Simulation summary

GaIn₂Sb₂As (space group No. 44) by PBE+D2 => formation energy 0.06 eV/atom
Nb₄AsP₃ (space group No. 1) by DFT (PBE) => formation energy -0.95 eV/atom
norsethite MgBaC₂O₆ (space group No. 166) by DFT (PBEsol) => formation energy -2.25 eV/atom; vs measured: formation enthalpy = -2351 kJ/mol (powder, 298.15 K, temperature dependence of the solubility product)
GaSc₄Y₂N₇ (space group No. 107) by DFT (PBEsol) => formation energy -1.67 eV/atom
NiPtMo (space group No. 44) by DFT (PBEsol) => formation energy -0.27 eV/atom
silver bromide (AgBr), nanosheet by PET-OMat-S (machine-learned potential) => formation energy -0.43 eV/atom
InVO4 (space group I41/a) by PW91 => formation energy -2.03 eV/atom
Ti3Al (space group I4/mmm) by SevenNet-l3i5 (machine-learned potential) => formation energy -0.28 eV/atom; vs measured: Ti3Al (P63/mmc): formation enthalpy = -96 kJ/mol
sodium germanate (Na₂GeO₃) (space group No. 36) by MACE-MPA-0 (machine-learned potential) => formation energy -1.93 eV/atom
W₂S₃Se (space group No. 156) by SevenNet-0 (machine-learned potential) (remark: doubtful: it includes the strain energy of another functional's geometry) => formation energy -0.79 eV/atom
Ti2GeO6 (space group C222) by DFT (PBEsol) => formation energy -2.57 eV/atom
NbTaLi₂P₂I₂ (space group No. 187) by SevenNet-0 (machine-learned potential) => formation energy -0.56 eV/atom
Ba₃S₂Se (space group No. 187) by SCAN => formation energy -2.35 eV/atom
phenacite-type germanium nitride, started as P63/m by r²SCAN+D3(BJ) (remark: doubtful: it includes the strain energy of another functional's geometry) => formation energy -0.21 eV/atom; vs measured: Ge3N4 (phase not stated): formation enthalpy = -65.3 kJ/mol, or -0.0967 eV/atom (298 K)
InCu (space group No. 74) by DFT (PBEsol) => formation energy 0.08 eV/atom
Mn3B2HfO8 (space group Pmc21) by PBE+U => formation energy -2.76 eV/atom